Calculated properties

DFT-r2SCAN predicts that CoFe2Mn2 in I4/mmm, #139 has a density of states within about 0.4 eV of the Fermi level of 0.719 states/eV per atom, a spin polarisation near the Fermi level of 38.98 % and a largest spin moment on one atom of 2.948 μB.
DFT (LDA) gives Sn4GeTe5 in I4, #79 an electron effective mass of 0.17 electron masses.
PET-MAD-S 1.6 (machine-learned potential) predicts that Ge substituting for P (site 2 of 5) in In4Ga2P5As in Cm (1 in 15) has a substitution energy of 1.54 eV.
DFT-r2SCAN gives Ir2Ta2La in I4/mmm, #139 a density of states within about 0.4 eV of the Fermi level of 0.582 states/eV per atom.
DFT-PBEsol predicts that the (101) AlCo4Ti5 surface in P4/mmm, #123 (8.5 Å slab) has a density of states within about 0.2 eV of the Fermi level of 1.021 states/eV per atom, a spin polarisation near the Fermi level of 7.41 % and a largest spin moment on one atom of 0.756 μB.
MACE-MPA-0 (machine-learned potential) gives Ba2SrBi2 in P-3m1 a shear modulus (Hill average) of 5.82 GPa, a Young's modulus (Hill average) of 15.80 GPa, an elastic constant C11 of 25.09 GPa, an elastic constant C12 of 16.27 GPa, an elastic constant C13 of 14.08 GPa and an elastic constant C33 of 26.59 GPa.
r2SCAN+rVV10 gives substitutional As on the S site (site 3 of 4) in Sn5S8Se2 in P-3m1, #164 (1-in-24 replacement) a net spin moment of the cell of 1 μB and a largest spin moment on one atom of 0.389 μB.
DFT-r2SCAN predicts that a neutral Sb-on-Ga antisite defect in Al5GaSb6 in R3, #146 (pure-element reservoirs, 48-atom supercell) has a formation energy of 1.85 eV.
DFT-r2SCAN predicts that the neutral Na self-interstitial in UNa4O5 in I4/m, #87 (pure-element reservoirs, 40-atom supercell) (remark: doubtful: it includes the strain energy of another functional's geometry) has a formation energy of 0.68 eV.
DFT-PBEsol predicts that a neutral Ni vacancy (next to 8 Ni and 2 P) in Ni11HfP in C2/m, #12 (pure-element reservoirs, 26-atom supercell) has a formation energy of 0.86 eV.
optB86b-vdW gives the (11-20) wurtzite manganese telluride surface (6.6 Å slab) (remark: not the ground state) a magnetic moment of 2.46 μB per atom.
PBEsol+DMFT predicts that Mn3NbHf2 in P4/mmm, #123 has a theoretical band gap of 0.00 eV.
DFT-r2SCAN gives the (010) TlAgS surface in Pnma, #62 (6.5 Å slab) an ionization energy of 5.03 eV.
DFT-r2SCAN gives TiNiO3 in R3c (remark: not the ground state) a magnetic moment of 0.40 μB per atom. When TiNiO3 (R-3) is measured, the saturation moment per atom is 0.446 μB (in a saturating field, 1.5 K, pulsed-field magnetisation).
DFT-PBEsol gives the (110) Al3AuY4 surface in P4/mmm, #123 (7.6 Å slab) a work function of 3.67 eV.
DFT-HSE06 gives Cu2Ni3La in P6/mmm, #191 a density of states within about 0.4 eV of the Fermi level of 0.355 states/eV per atom.